First-principles data

crystal, space group, system, method, remark, result, experiment
monoclinic ZrO2, P21/c, Cl on O's site next to Ta on Zr's site, r2SCAN meta-GGA, -, binding energy for (Cl_O-Ta_Zr)^•• from Cl_O^• + Ta_Zr^• (isolated defects minus complex) -0.27 eV; binding energy for (Cl_O-Ta_Zr)^• from Cl_O^• + Ta_Zr^× (isolated defects minus complex) 0.20 eV; binding energy for (Cl_O-Ta_Zr)^× from Cl_O^× + Ta_Zr^× (isolated defects minus complex) 0.47 eV, -
PrErH2Cl4, No. 187, praseodymium monovacancy, HSE06 hybrid DFT, further charges may be stable; 4f levels left out, (+/-) CTL above the VBM 2.27 eV; (+/-) CTL below the CBM 2.72 eV; (-/3-) CTL above the VBM 4.78 eV; (-/3-) CTL below the CBM 0.22 eV, -
Pb3GeO5, P21, "F on O's site, site 2a at 0.12 0.69 0.89", r²SCAN with HSE06 band edges, -, "ZPL position for hole capture by a center of charge -1 2.60 eV; Franck-Condon shift dFC for capture of a hole by a center of charge -1 0.70 eV; mean phonon energy ħω for hole capture at q = -1 32 meV; lower bound on the Huang–Rhys factor S for hole capture in charge state -1 22.2; classical hole capture barrier (q = -1) 1.28 eV; Eem (radiative h⁺ capture, initial charge -1) 1.90 eV", -
olivine-type Mg2SnS4, -, "nitrogen substitutional on sulfur, site 4c at 0.41 0.25 0.3", r²SCAN with HSE06 band edges, -, (3+/0) CTL above the VBM 0.60 eV; (3+/0) CTL below the CBM 2.64 eV; (0/-) CTL above the VBM 0.85 eV; (0/-) CTL below the CBM 2.39 eV, -
CaF2, Fm-3m, "N migration by the interstitial mechanism, fluorite-type, charge +1, unpaired electrons: 2", HSE06 hybrid DFT, -, ΔEm for 3D migration 0.91 eV, -
Mo2Se3S, P-6m2, -, r²SCAN+rVV10, -, energy above the hull (EAH) 9 meV/atom; cohesive energy Ec 4.67 eV/atom; ρ_calc 6.39 g cm⁻³, -
C8H4CuN2O4, Pnma, -, r²SCAN+rVV10, -, layer exfoliation energy 38.7 meV Å⁻²; exfoliation energy 50 meV/atom; monolayer ionization energy 6.28 eV; depth of the monolayer conduction band minimum below the vacuum level 5.73 eV, -
Na2Cu2ZrS4, No. 12, "sulfur interstitial, in the growth that favours it most", r²SCAN with HSE06 band edges, -, formation energy with the Fermi level at midgap 1.76 eV, -
hexagonal Sc3In, P63/mmc, "(0001) surface, ending in Sc3In over Sc3In", r2SCAN meta-GGA, -, workfunction 3.80 eV, -
IrO3, R-3c, "(10-11) surface, ending in half a plane of O over O and Ir", r2SCAN meta-GGA, -, outward shift δz of outer O atoms with respect to mid-slab 0.65 Å, -
Sr2Sn, No. 62, "yttrium substitutional on strontium, site 4c at 0.15 0.25 0.57, in the growth that favours it most", r²SCAN with HSE06 band edges, -, formation energy with the Fermi level at midgap 0.03 eV, -
Ba2Ge2Te5, No. 33, "arsenic substitutional on tellurium, site 4a at 0.06 0.68 0.95, in the growth that favours it most", r²SCAN+rVV10 with HSE06 band edges, -, formation energy with the Fermi level at midgap 0.59 eV, -
Ca3Zn3Te2O12, Ia-3d, Sb on Te's site, r²SCAN with HSE06 band edges, further charges may be stable, "zero-phonon energy for electron capture at a centre of charge 0 3.04 eV; reorganisation energy λ for electron capture by a centre of charge 0 1.02 eV; ⟨ħω⟩ (e⁻ capture, initial q = 0) 51 meV; Huang–Rhys factor S (lower bound, electron capture, q = 0) 19.8; classical activation energy for non-radiative electron capture by a centre of charge 0 1.00 eV; photoluminescence peak energy for radiative recombination of a conduction-band electron with the defect in charge state 0 2.02 eV", -
hexagonal GST-225, No. 164, "(01-11) slab, terminated by half a plane of Te, with Te and Sb beneath", r²SCAN+rVV10, -, workfunction 4.84 eV, "Ge2Sb2Te5 (metastable rock salt, Fm-3m): work function 5.1 eV (film, (111) face, laser photoemission)"
Tb2Mo3Si4, P21/c, "(010) surface, ending in TbMo over Si", r2SCAN meta-GGA, -, isotropic surface stress f (tensile positive) 2.1 N/m, -
monoclinic lanthanum orthotantalate, No. 14, "(001) slab, O-terminated, with La beneath, from the bulk band edges", HSE06 hybrid DFT, -, valence band maximum below the vacuum level 6.51 eV, -